Computed values

Crystal	Space group	System	Method	Remark	Result	experimental value
LiMgInO3	Imm2, orthorhombic	(010)-oriented surface, slab thickness = 4.3 Å	HSE06	-	mean distance to the nearest neighbour 2.125 Å; distance between the film's outermost nuclei 2.398 Å; shortest distance between two atoms 2.077 Å	-
Mn2FeCo	R3m, rhombohedral	-	MEAM (force field)	without LO-TO splitting	top optical phonon 268 cm-1	-
Pt3Ga	I4/mcm	(101) surface, 11.2 Å film	HSE06	doubtful: it includes the strain energy of another functional's geometry	surface energy 1.65 J/m2	-
MnCoGe	P63/mmc, hexagonal	-	PBEsol	-	lattice constant a 4.021 Å; lattice constant c 5.021 Å	a = 4.067, c = 5.284 Å (neutron diffraction)
Mg2Y3CrS8	R-3m, rhombohedral	neutral magnesium vacancy defect, 28-atom supercell, elemental reference states	r2SCAN+rVV10	-	defect formation energy 5.78 eV	-
NiAu2Sb6	P-31m, trigonal	(11-20)-oriented surface, slab thickness = 6.8 Å	HSE06	doubtful: it includes the strain energy of another functional's geometry	surface energy 0.45 J/m2	-
MgInBi	Pnma	(010) surface, 10.0 Å film	v2-sregTM	-	work function 3.84 eV	-
ScHfP2	I41/amd, tetragonal	(110)-oriented surface, slab thickness = 7.4 Å	r2SCAN	-	surface energy 1.71 J/m2	-
Co5Cu2	P3m1, trigonal	substitutional platinum on the cobalt site (site 10 of 10), x_Pt = 10%	PBEsol	-	lattice constant a 2.514 Å; lattice constant c 28.45 Å; mean distance from the doped site to its 12 nearest neighbours 2.608 Å; change in volume per atom 4.468 %	-
MgLaPt4Al2	R-3m	-	r2SCAN+rVV10	-	density of states within about 0.2 eV of the Fermi level 0.352 states/eV per atom	-
VSnS4	Imma, orthorhombic	-	r2SCAN	-	lattice constant a 6.686 Å; lattice constant b 7.458 Å; lattice constant c 10.27 Å	-
MgCu6Zn6	P6/mmm, hexagonal	(10-11)-oriented surface, slab thickness = 7.6 Å	r2SCAN	-	density of states within about 0.2 eV of the Fermi level 0.354 states/eV per atom	-